formula & symmetry & case & functional & V/N [Å³/atom] & experimental value \\
\hline
ordered W$_{0.5}$Mo$_{0.5}$Se$_{0.25}$S$_{1.75}$ & Cm & (100) biaxial strain, ε = +2% & PBE+D3(BJ) & 18.2 & - \\
F3 Li2 Na1 & Immm & P = 1.5 GPa & SevenNet-l3i5 (machine-learned potential) & 9.8 & - \\
ordered Ge$_{0.25}$Si$_{0.75}$ & P3m1 & - & GGA-PBEsol & 20.7 & - \\
cadmoselite (CdSe) & - & (11-20) biaxial strain, ε = +1.6% & PBE+D3(BJ) & 29.3 & unstrained CdSe (P63mc): volume = 28.05 Å³/atom (diffraction) \\
Hf1 N3 Zr2 & P-3m1 & uniaxial strain ∥ [11-20]: -2.4% & GGA-PBEsol & 11.5 & - \\
Nb1 O4 Sc1 & Cmmm & - & GGA-PBE & 12.1 & - \\
α-NaOH & - & P = 1.5 GPa & SevenNet-0 (machine-learned potential) & 10.7 & NaOH (P21/m) at ambient pressure: volume = 10.98 Å³/atom (diffraction) \\
Al2 Ga3 In1 N6 & Cm & (001) biaxial strain, ε = -1.5% & GGA-PBE & 11.8 & - \\